Calculated properties

triclinic CsC8Te (P-1, #2) by r²SCAN+rVV10 => V/N 19 Å^3/atom
brannerite-type ZnV2O6 (C2/m) by HSE06 hybrid DFT => theoretical band-gap energy 3.8 eV [observed: band gap = 2.09 eV (powder, diffuse reflectance)]
α-divanadium pentoxide by HSE06 hybrid DFT => theoretical band-gap energy 3.4 eV [observed: band gap = 2.2 eV]
hexagonal ThMg35B72 (P6/mmm, #191) by r2SCAN meta-GGA => formation energy per atom -0.2 eV atom⁻¹